DFT results

Within DFT-LDA, the (11-20) surface of HgZn2Te3 (space group P3m1) (8.8 Å film) is found to have an EA of 4.10 eV.
A neutral titanium-site vacancy (next to 3 C) in trigonal CIn<sub>2</sub>NTi<sub>4</sub> (space group P-3m1) (cell size N<sub>atoms</sub> = 32) was studied in DFT-LDA, where its DOS near E<sub>F</sub> (about ±0.4 eV) equals 0.540 states/eV per atom.
Within DFT (PBE), Mn substituting for Co in NbCo2 (space group I41/amd) (under -1% of biaxial strain in the (001) plane, 25% Mn) is found to have an a-axis lattice constant of 4.703 Å, a c-axis lattice parameter of 6.866 Å, an average of the 6 shortest interatomic distances from the doping site of 2.368 Å and a ΔV<sub>atom</sub>/V<sub>atom</sub> of 1.137 %.
A (0 0 1) slab of orthorhombic LaMg<sub>2</sub>Ni (space group Cmcm) (8.2 Å thick film) was studied in DFT (PBEsol), where its surface energy per unit area equals 1.04 J m-2.
Within HSE06 hybrid DFT, trigonal Ge<sub>2</sub>Si (space group P3m1) is found to have a theoretical largest energy gap near the Fermi level of 1.068 eV and a theoretical HOMO-LUMO energy gap ΔE<sub>HL</sub> of 1.068 eV.
A (11-20) slab of trigonal ordered Ga<sub>0.5</sub>Al<sub>0.5</sub>P (space group P3m1) (7.8 Å thick film) was studied in PBE+D3(BJ), where its EA equals 3.92 eV.
Within DFT (PBE), a (0 1 0) slab of monoclinic O<sub>4</sub>RuV (space group P2<sub>1</sub>/c) (7.1 Å thick film) is found to have a DOS near E<sub>F</sub> (about ±0.2 eV) of 0.684 states/eV per atom.
orthorhombic carborundum (space group Imm2) (at a (110) biaxial strain of +2.25%) was studied in DFT (PBE), where its a-axis lattice constant equals 3.078 Å, its lattice parameter b equals 3.166 Å and its c-axis lattice parameter equals 4.478 Å.
Within DFT (PBEsol), a neutral In vacancy (next to 3 As and 1 Sb) in In4PAs2Sb (space group Pm) (32-atom cell, from the pure elements) (remark: doubtful) is found to have an E<sub>f</sub> of 1.93 eV.
Within PET-OMat-S (machine-learned potential), hexagonal CoRh (space group P-6m2) is found to have a lowest optical-branch frequency at the BZ center (negative for an imaginary mode) of 162.8 cm^-1.
Within optB86b-vdW, a sheet of GeSb2Te4 (remark: doubtful) is found to have an ionization potential of 4.64 eV.
Within SevenNet-l3i5 (machine-learned potential), WC-type niobium(III) nitride is found to have a ΔE<sub>f</sub> of -1.11 eV/atom. When NbN (phase not stated) is measured, the formation enthalpy is -1.22 eV/atom (298 K).
Within DFT (PBEsol), C substituting for N (site 1 of 3) in TaNb4N5 (space group P-6m2) (1 in 20) is found to have a DOS near E<sub>F</sub> (about ±0.4 eV) of 0.166 states/eV per atom.
tetragonal bismuth(III) oxyiodide (space group P4/nmm) was studied in revPBE+D3(BJ), where its atomic volume equals 23.9 Å3/atom. Measurements on it find a volume of 24.34 Å³/atom (295 K, diffraction).
Within DFT (PBE), a neutral C vacancy in rock-salt TiC (space group Fm-3m) (32-atom cell) is found to have a DOS near E<sub>F</sub> (about ±0.4 eV) of 0.233 states/eV per atom.
Within r2SCAN meta-GGA, a neutral gallium-site vacancy (site 2 of 3) in monoclinic ordered Ga<sub>0.5</sub>Al<sub>0.5</sub>As (space group Cm) (cell size N<sub>atoms</sub> = 36) is found to have a total magnetic moment per cell of 1.07 μ_B and a largest local spin magnetic moment μ<sub>spin</sub> of 0.194 μ_B.
Within r2SCAN+rVV10, a (0 1 0) slab of orthorhombic cobalt monoarsenide (space group Pnma) (5.2 Å thick film) (remark: doubtful: it includes the strain energy of another functional's geometry) is found to have a surface energy per unit area of 1.56 J m-2.
The (10-11) surface of BeF2 (space group P6222) (13.3 Å film) was studied in PBE+D3(BJ) (remark: doubtful: it includes the strain energy of another functional's geometry), where its surface energy per unit area equals 0.66 J m-2.
Within DFT (PBE), cubic CuH<sub>6</sub>NaZn<sub>2</sub> (space group Fm-3m) is found to have a DOS near E<sub>F</sub> (about ±0.4 eV) of 0.122 states/eV per atom, a highest zone-center phonon frequency of the computed cell of 1584 cm^-1, a shear modulus (VRH average) of 6.77 GPa and a Young's modulus (Voigt–Reuss–Hill average) of 19.60 GPa.
The (100) surface of Al5NP4 (space group Imm2) (7.5 Å film) was studied in PBE+D3(BJ), where its EA equals 4.15 eV.
Ni4Si3Ge (space group Pm) was studied in DFT (PBE), where its average distance from Ge to its 6 nearest neighbors equals 2.416 Å and its average distance from Si to its 6 nearest neighbors equals 2.367 Å.
Within DFT (PBEsol), the (0001) surface of α-quartz SiO2 (space group P3221) (5.5 Å film) is found to have an average nearest-neighbour interatomic distance of 1.586 Å, a z<sub>max</sub> − z<sub>min</sub> of the slab's atomic positions of 4.516 Å and a minimum atomic pair distance r<sub>min</sub> of 1.530 Å.
A (001) film of Cr (about 10 Å thick, with Co for the outermost Cr) was studied in DFT (PBEsol), where its E<sub>vac</sub> − E<sub>F</sub> equals 4.46 eV.
Within DFT-LDA, a (1 0 1) slab of θ-Al<sub>2</sub>Cu (7.5 Å thick film) is found to have an E<sub>vac</sub> − E<sub>F</sub> of 4.63 eV.
Within DFT (PBEsol), a (1 0 0) slab of orthorhombic HfNTi (space group Cmmm) (13.9 Å thick film) is found to have a DOS near E<sub>F</sub> (about ±0.2 eV) of 0.614 states/eV per atom.
Bromine on the tellurium site (site 3 of 4) in hexagonal GST147 (1 of 21 replaced) was studied in rev-vdW-DF2, where its a-axis lattice constant equals 4.340 Å, its c-axis lattice parameter equals 23.20 Å, its average of the 6 shortest interatomic distances from the doping site equals 3.186 Å and its ΔV<sub>atom</sub>/V<sub>atom</sub> equals 0.192 %.
Within DFT (PBE), a neutral O vacancy (next to 2 Hf and 1 Ir) in HfRu2IrO8 (space group Pmmm) (24-atom cell, from the pure elements) is found to have an E<sub>f</sub> of 4.12 eV.
Within PET-OMAD-S (machine-learned potential), orthorhombic ordered Ga<sub>0.4</sub>Al<sub>0.6</sub>As<sub>0.2</sub>Sb<sub>0.8</sub> (space group Imm2) is found to have an atomic volume of 27.6 Å3/atom.
Within DFT (PBE), tetragonal ordered PbSe<sub>0.5</sub>S<sub>0.5</sub> (space group P4/mmm) is found to have a theoretical bandgap energy of 0.37 eV. Measurements on PbSe0.5S0.5 (alloy, Fm-3m) find a band gap of 0.33 eV (300 K).
A neutral tungsten-site vacancy in hexagonal Al<sub>5</sub>W (space group P6<sub>3</sub>22) (36-atom host supercell, Al-rich regime) was studied in revPBE (remark: doubtful: it includes the strain energy of another functional's geometry), where its E<sub>f</sub> equals 1.71 eV.
The (100) surface of In3Ga2P3As2 (space group Imm2) (8.3 Å film) was studied in PET-OMAD-S (machine-learned potential), where its surface energy per unit area equals 0.64 J m-2.
Within DFT-LDA, tetragonal AsCaFe<sub>2</sub>P (space group I4mm) (remark: without LO-TO splitting) is found to have a highest phonon wavenumber at q = 0 (without LO–TO splitting) of 433 cm^-1.